Computed values

formula, symmetry, functional, calculated bandgap [eV], observed
orthorhombic GeO2, "Pbcn, #60", r2SCAN, 2.8, "GeO2 (rutile, P42/mnm): band gap 4.68 eV (10 K, optical absorption)"
cubic In2PdRh, "Fm-3m, #225", r2SCAN+rVV10, 0.0, -
tetragonal GeO4Ti, "I-4m2, #119", HSE06, 4.1, -
triclinic O29Sc6Si10, "P-1, #2", HSE06, 6.5, -
Al9PbBi2Sb7Te, R3m, HSE06, 1.1, -
MgAl2SiN4, Cmc21, r2SCAN+rVV10, 4.4, -
CdGeO3 perovskite, Pnma, HSE06, 2.9, -
monoclinic B2Be2O5, "Cm, #8", DD-r2SCANH, 11.1, -
monoclinic BiKP2S6, "P2_1, #4", G0W0 with spin-orbit coupling, 2.8, "optical gap 2.3 eV (give or take 0.1, at room temperature, by diffuse reflectance, on a powder)"
monoclinic MoN3Y, "C2/c, #15", HSE06, 3.0, -
triclinic Mo10PbRe2S10Se6Th, "P-1, #2", HSE06, 1.4, -
WZ AsIn, -, G0W0 with spin-orbit coupling, 0.3, "AsIn (wurtzite, P63mc): band gap 0.48 eV (nanostructure, 10 K, polarized photocurrent spectroscopy)"
monoclinic SbSn2Te8Y3, "C2/m, #12", evGW0, 1.8, -
Sc2GeSe, R-3m, r2SCAN, 0.0, -
monoclinic GeSe, "P2_1/m, #11", HSE06, 0.5, "GeSe (orthorhombic, Pnma): band gap 1.16 eV"
tetragonal PdPt4S5, "P4_2/m, #84", HSE06, 1.5, -
altaite (PbTe), -, HSE06, 1.1, "band gap 0.19 eV (rock salt, 4 K, earlier experiment)"
monoclinic GaIn3LiP3STe, "C2, #5", HSE06, 1.1, -
rhombohedral Al2F12LiNa5, "R-3, #148", r2SCAN, 8.0, -
tetragonal Cu2Li4S8TaV, "P-4m2, #115", HSE06, 2.6, -
monoclinic NO3TaTi, "P2_1, #4", r2SCANh, 3.2, -
YAsO3, P21/c, HSE06, 4.8, -
anduoite (As2Ru), -, HSE06, 0.9, "optical gap 0.8 eV (300 K, direct, approximate)"
monoclinic GeSe2, "C2/c, #15", HSE06+D3, 1.7, "GeSe2 (amorphous): optical gap 2.24 eV (298 K, approximate)"